Computed values

monoclinic NiCo2Se4 (C2/m), double counting: fixed, kelvin: 600 by PBEsol+DMFT at 600 K with a fixed double counting, paramagnetic → paramagnet's gap by DMFT 0.0 eV, mass enhancement by DMFT 1.5, electronic heat capacity coefficient γ by DMFT, per formula unit 16.2 mJ/(mol K²), paramagnet's largest lasting local moment along one axis by DMFT 0.3 μB, largest instantaneous local moment along one axis by DMFT 1.37 μB
orthorhombic antiperovskite Ba<sub>3</sub>SiO by r²SCAN+rVV10 → net magnetic moment 0.00 μB per atom
Lu2BiO4I (R-3m) by GGA-PBE → formation energy -2.33 eV per atom
Cs<sub>2</sub>SrTa<sub>2</sub>O<sub>7</sub> (Cmmm) by r²SCAN+rVV10 → formation energy -3.01 eV per atom
Mg(SO<sub>3</sub>F)<sub>2</sub>·2H<sub>2</sub>O (P2<sub>1</sub>/c) by r²SCAN+rVV10 → net magnetic moment 0.00 μB per atom
CsKAg2Cl4 (I-4) by r²SCAN+rVV10 → formation energy -1.44 eV per atom
BeTa2O4 (Pmn21), no spin by r²SCAN → volume 10.4 Å³ per atom
Pt<sub>5</sub>Ga<sub>3</sub> (Pbam) by GGA-PBE → shear modulus 41.9 GPa, Young's modulus 117 GPa
HfWRe (Cmcm) by r²SCAN → spin polarisation of the current, negative for the minority spin 0.0 %
CuH<sub>2</sub>F<sub>4</sub> (P2<sub>1</sub>/c) by the learned potential PET-MAD, at its own relaxed structure and not DFT's → volume in a learned potential, at its own relaxed structure 9.23 Å³ per atom, formation energy in a learned potential, at its own relaxed structures -1.629 eV per atom, energy above rivals in a learned potential, at its own relaxed structures 45 meV per atom
(P<sub>3</sub>N<sub>3</sub>Cl<sub>6</sub>)(Cl<sub>2</sub>) (P1) by r²SCAN+D4 → net magnetic moment 0.00 μB per atom
PrNiGe (P6<sub>3</sub>/mmc) by GGA-PBE → density 7.22 g/cm³, energy above competing phases 21 meV/atom, states at Fermi level 1.13 per eV per atom
U<sub>3</sub>Pt<sub>7</sub> (I4/mmm) by r²SCAN → volume 19.0 Å³ per atom
strontium dihydroxide (Sr(OH)<sub>2</sub>) (Cm) by r²SCAN+rVV10 → density 3.10 g/cm³, energy above competing phases 48 meV/atom, cohesive energy 4.43 eV/atom
GeSbAsTe (Pm) by vdW-DF3-opt2 → net magnetic moment 0.00 μB per atom
Mn(BF<sub>4</sub>)F (I-4) by r²SCAN+U → net magnetic moment 0.00 μB per atom
Ag<sub>2</sub>RuNbO<sub>6</sub> (R-3) by r²SCAN → formation energy -1.40 eV per atom
RhCu2 (P-3m1) by r²SCAN → density 10.26 g/cm³, energy above competing phases 35 meV/atom, cohesive energy 4.38 eV/atom, states at Fermi level 0.54 per eV per atom
Ba<sub>2</sub>GdMoO<sub>6</sub> (C2/m) by r²SCAN+U → formation energy -3.04 eV per atom
U<sub>3</sub>Pd<sub>2</sub>Ga<sub>9</sub> (Immm), NSP calculation by r²SCAN → formation energy -0.21 eV per atom
KLaP2S6 (P21) by HSE → calculated least direct gap 3.74 eV
PdIn<sub>2</sub>I<sub>8</sub> (C2/m) by rev-vdW-DF2 → density 4.92 g/cm³, energy above competing phases 39 meV/atom
diantimony pentoxide (Sb<sub>2</sub>O<sub>5</sub>) (F-43m) by r²SCAN → volume 16.4 Å³ per atom [expt.: Sb2O5 (C2/c): volume = 11.37 Å³/atom (diffraction)]
MgMnS<sub>2</sub> (Pnnm) by r²SCAN → largest atomic moment 4.32 μB, magnetisation 0.00 T, lead of parallel spins over the best other order -94 meV per magnetic atom
silicon dioxide (SiO<sub>2</sub>) (F-43m) by GGA-PBE → formation energy -2.68 eV per atom [expt.: SiO2 (alpha quartz, P3121): formation enthalpy = -910.7 kJ/mol (single crystal, 298.15 K)]
BeAlVO<sub>4</sub> (Cmcm) by r²SCAN+U → density 3.91 g/cm³, energy above competing phases 93 meV/atom
TlRaO2Br (Cmcm) by r²SCAN+rVV10 → net magnetic moment 0.00 μB per atom
rocksaline MgWN<sub>2</sub> by r²SCAN → shear modulus 214 GPa, Young's modulus 512 GPa
Rb2NiCl6 (Fm-3m) by GGA-PBE → formation energy -1.20 eV per atom
Cs<sub>2</sub>RbAuGe<sub>4</sub> (Pmn2<sub>1</sub>) by r²SCAN+rVV10 → bulk modulus 21 GPa
PrThAsSe (R3m) by r²SCAN+rVV10 → volume 27.0 Å³ per atom
Rb2Tl8S5 (C2/m) by r²SCAN+rVV10 → shear modulus 7 GPa, Young's modulus 19 GPa